DFT (PBEsol) run on tetragonal Cr7Mo in I4/mmm, +2% (001) biaxial strain finished: lowest optical phonon at the zone centre (negative if imaginary) = 160.8 cm⁻¹
MACE-MPA-0 (machine-learned potential) run on tetragonal SnBeLi2Te4 in I-4 finished: shear modulus (Hill average) = 13.72 GPa, Young's modulus (Hill average) = 35.60 GPa, elastic constant C11 = 38.16 GPa, elastic constant C12 = 21.43 GPa, elastic constant C13 = 25.55 GPa, elastic constant C33 = 45.34 GPa
DFT (PBEsol) run on D022 VPt3 in I4/mmm, +3% biaxial strain in the (100) plane finished: net moment = 0.13 μB per atom [lab value: unstrained VPt3 (I4/mmm): saturation moment per atom = 0.025 μB (4.2 K, high-field magnetization to 150 kOe)]
hybrid DFT (HSE06) run on cubic AgNi3N in Pm-3m, +3% (001) biaxial strain finished: calculated band gap = 0.00 eV
DFT (PBEsol) run on AgCdSbO4 in I-4, on the lattice of AgZnSbO4 finished: lowest optical phonon at the zone centre (negative if imaginary) = -37.56 cm⁻¹
DFT (r2SCAN) run on tetragonal ordered Mg0.2Zn0.8S0.2Te0.8 in I-4 finished: mean electron mass = 0.14 electron masses
DFT (r2SCAN) run on monoclinic ordered AgInSe1.5Te0.5 in C2 finished: mean electron mass = 0.06 electron masses
rVV10 run on triclinic Pt2Se2ClF3 in P1 finished: volume = 18.7 Å³ per atom
hybrid DFT (HSE06) run on rhombohedral ordered ZrPtGe0.5Sn0.5 in R3m finished: calculated band gap = 1.39 eV
DFT (PBEsol) run on orthorhombic Sc3Sb2Te in Immm (remark: doubtful: it relaxed to a cell whose proportions differ from the given one's by over 8%) finished: volume = 24.4 Å³ per atom
OFR2 run on rhombohedral Al3NiW2 in R-3m finished: density of states within about 0.2 eV of the Fermi level = 0.412 states/eV per atom
DFT (LDA) run on orthorhombic Ag3CuV6 in Amm2 finished: calculated band gap = 0.00 eV
PET-MAD-S 1.6 (machine-learned potential) run on cubic AlScF6 in Fm-3m finished: longitudinal speed of sound in a polycrystal = 8.122 km/s, transverse speed of sound in a polycrystal = 4.456 km/s, elastic Debye temperature = 614.6 K
TASK run on rhombohedral Sr2CsO6I in R3 (remark: doubtful) finished: hole mass (harmonic mean over directions) = 5.508 m_e
vdW-DF3-opt1 run on monoclinic ZrBaAsPO8 in Cm (remark: doubtful) finished: hole mass (harmonic mean over directions) = 4.088 m_e
hybrid DFT (HSE06) run on Sr2Y2AgAuSe6 in Amm2 finished: lattice constant a = 10.71 Å, lattice constant b = 4.160 Å, lattice constant c = 13.81 Å, density = 6.111 g/cm³, mean distance to the nearest neighbour = 2.739 Å